Computed values

diamond cubic Sn was studied in r²SCAN, where its volume equals 35 Å³ per atom. In experiments on it, the volume is 34.19 Å³/atom (diffraction).
A nanosheet of Sb2Te3 was studied in PBEsol, where its calculated band-gap energy equals 0.6 eV.
Within SevenNet-0 (machine-learned potential), tetragonal BaMnSb2 [I4/mmm] (-1.5% uniaxial strain along [110]) is found to have a volume of 31 Å³ per atom. Experiment gives unstrained BaMnSb2 (I4/mmm) a volume of 31.22 Å³/atom (diffraction).
Within WC, monoclinic Ti2WSi2Ge4 [C2] is found to have a D(E) averaged from about 0.2 eV below to about 0.2 eV above EF of 0.305 states/eV per atom.
Within PBE, monoclinic La2TaAsO8 [Cm] (-2% biaxial strain in the (001) plane) is found to have a calculated minimum direct energy gap of 2.421 eV.
Within PET-MAD-S 1.6 (machine-learned potential), L1₁-ordered PtCu (+2% biaxial strain in the (0001) plane) is found to have a strain energy of 10.96 meV/atom and an average in-plane stress (σxx + σyy)/2 (tensile > 0) of 6.166 GPa.
Within PBE, trirutile-type MgTa2O6 is found to have a unit-cell parameter a of 4.777 Å, a lattice parameter c of 9.259 Å, a mass per unit volume of 7.578 g cm⁻³ and a mean distance to the closest neighbouring atom of 2.007 Å. In experiments on it, a = 4.719, c = 9.2 Å (trirutile).
rhombohedral TiHfCN [R3m] was studied in r²SCAN, where its D(E) averaged from about 0.2 eV below to about 0.2 eV above EF equals 0.292 states/eV per atom and its mean magnitude of the group velocity on the Fermi surface equals 6.741 10⁵ m/s.
Within PET-OMAD-S (machine-learned potential), trigonal Te [P3121] (+0.75% uniaxial strain along [1-100]) (remark: without LO-TO splitting) is found to have a highest-frequency Γ mode without LO–TO splitting of 134 cm⁻¹. As measured, unstrained Te (P3221) has a highest zone-centre phonon of 141 cm⁻¹ (Raman at room temperature).
Within HSE03, rhombohedral Li3BiS3 [R3c] (at 20 GPa) is found to have a calculated band-gap energy of 2.2 eV.
InP (-1.5% uniaxial strain along [110], other dimensions held) was studied in SevenNet-0+D3(BJ) (machine-learned potential), where its strain energy equals 1.829 meV/atom and its uniaxial tensile stress (negative in compression) equals -1.539 GPa.
Within r²SCAN, orthorhombic Fe3CoNi2 [Pmmm] is found to have a net magnetic moment μ of 1.9 μB per atom.